At the DFT-PBEsol level, Mo2IrCo in I4/mmm, tetragonal shows a C33 of 507.0 GPa, a C44 of 199.8 GPa, a highest zone-center phonon frequency of the computed cell of 233.9 cm⁻¹, a Poisson's ratio from the Hill-averaged bulk and shear moduli of 0.286, a longitudinal sound velocity v_l (polycrystalline) of 6.173 km s⁻¹ and a transverse elastic wave velocity in the polycrystal of 3.379 km s⁻¹. As measured, HfB2 (P6/mmm) has a Poisson's ratio of 0.12 (polycrystal) and a Debye temperature of 499 K (calorimetric, low temperature, acoustic modes only convention, low-temperature heat capacity). At the DFT (r2SCAN) level, AlB2-type hafnium diboride in P6/mmm, hexagonal shows a C33 of 458.6 GPa, a C44 of 270.1 GPa, a Poisson's ratio from the Hill-averaged bulk and shear moduli of 0.129, a longitudinal sound velocity v_l (polycrystalline) of 7.281 km s⁻¹, a transverse elastic wave velocity in the polycrystal of 4.752 km s⁻¹ and an elastic Debye temperature θ_D of 722.7 K. According to hybrid DFT (HSE06), ZrTiSi in P4/nmm, tetragonal (1/1 SL) has a C33 of 302.9 GPa, a C44 of 64.86 GPa, a highest zone-center phonon frequency of the computed cell of 369.1 cm⁻¹ and a Poisson's ratio from the Hill-averaged bulk and shear moduli of 0.330. Experimentally, ZnS (P63mc) has a C33 of 140 GPa (single crystal, ultrasonic), a C44 of 28.6 GPa and a Poisson's ratio of 0.31 (single crystal). Experimentally, ZnS (phase not stated) has a longitudinal speed of sound of 5.51 km/s and a Debye temperature of 315 K. Experimentally, ZnS (sphalerite, F-43m) has a transverse speed of sound of 2.56 km/s. According to DFT-PBEsol, wurtzite zinc sulphide in P63mc, hexagonal has a C33 of 148.1 GPa, a C44 of 28.32 GPa, a Poisson's ratio from the Hill-averaged bulk and shear moduli of 0.312, a longitudinal sound velocity v_l (polycrystalline) of 5.423 km s⁻¹, a transverse elastic wave velocity in the polycrystal of 2.835 km s⁻¹ and an elastic Debye temperature θ_D of 352.3 K. At the DFT (LDA) level, Ag2AuIn in P3m1, trigonal shows a C33 of 180.7 GPa, a C44 of 31.57 GPa, a highest zone-center phonon frequency of the computed cell of 184.1 cm⁻¹, a Poisson's ratio from the Hill-averaged bulk and shear moduli of 0.387, a longitudinal sound velocity v_l (polycrystalline) of 3.607 km s⁻¹ and a transverse elastic wave velocity in the polycrystal of 1.546 km s⁻¹. In experiments on AlP (F-43m), the Debye temperature is 687 K (300 K). At the DFT (LDA) level, NiAs-type AlP in P63/mmc shows a C33 of 195.7 GPa, a C44 of 46.13 GPa, a Poisson's ratio from the Hill-averaged bulk and shear moduli of 0.304, a longitudinal sound velocity v_l (polycrystalline) of 7.686 km s⁻¹, a transverse elastic wave velocity in the polycrystal of 4.082 km s⁻¹ and an elastic Debye temperature θ_D of 542.7 K. At the GFN1-xTB (tight binding) level, 3R-niobium diselenide (remark: doubtful: it relaxed to a cell whose proportions differ from the given one's by over 8%) shows a C33 of 187.1 GPa, a C44 of 2.89 GPa and a Poisson's ratio from the Hill-averaged bulk and shear moduli of 0.409. At the DFT (r2SCAN) level, Ti2Si in P4/nmm shows a C33 of 310.6 GPa, a C44 of 83.04 GPa and a Poisson's ratio from the Hill-averaged bulk and shear moduli of 0.337. According to DFT (r2SCAN), CsScO2 in R-3m, rhombohedral has a C33 of 205.3 GPa, a C44 of 33.28 GPa, a highest zone-center phonon frequency of the computed cell of 503.9 cm⁻¹, a Poisson's ratio from the Hill-averaged bulk and shear moduli of 0.263, a longitudinal sound velocity v_l (polycrystalline) of 5.758 km s⁻¹ and a transverse elastic wave velocity in the polycrystal of 3.267 km s⁻¹. In the lab, Mo2C (Pbcn) shows a Poisson's ratio of 0.264 (ultrasonic pulse-echo), a longitudinal speed of sound of 6.906 km/s (polycrystal, ultrasonic pulse-echo) and a transverse speed of sound of 3.905 km/s (polycrystal, ultrasonic pulse-echo). In the lab, MoC0.5 (α-Mo2C, orthorhombic, Pbcn) shows a Debye temperature of 473 K (calorimetric, carbon ordered, low-temperature heat capacity). At the DFT-PBEsol level, dimolybdenum carbide in P-3m1, trigonal shows a C33 of 495.9 GPa, a C44 of 140.1 GPa, a Poisson's ratio from the Hill-averaged bulk and shear moduli of 0.274, a longitudinal sound velocity v_l (polycrystalline) of 7.326 km s⁻¹, a transverse elastic wave velocity in the polycrystal of 4.086 km s⁻¹ and an elastic Debye temperature θ_D of 587.3 K. According to DFT-PBEsol, Ta4W2TiAl in P4/mmm (1 + 1 superlattice) has a C33 of 274.0 GPa, a C44 of 72.42 GPa, a Poisson's ratio from the Hill-averaged bulk and shear moduli of 0.339, a longitudinal sound velocity v_l (polycrystalline) of 4.508 km s⁻¹, a transverse elastic wave velocity in the polycrystal of 2.227 km s⁻¹ and an elastic Debye temperature θ_D of 291.4 K. According to HSEsol, α-tantalum hemicarbide in P-3m1, trigonal has a C33 of 562.8 GPa, a C44 of 150.1 GPa, a Poisson's ratio from the Hill-averaged bulk and shear moduli of 0.269, a longitudinal sound velocity v_l (polycrystalline) of 5.729 km s⁻¹, a transverse elastic wave velocity in the polycrystal of 3.221 km s⁻¹ and an elastic Debye temperature θ_D of 447.9 K.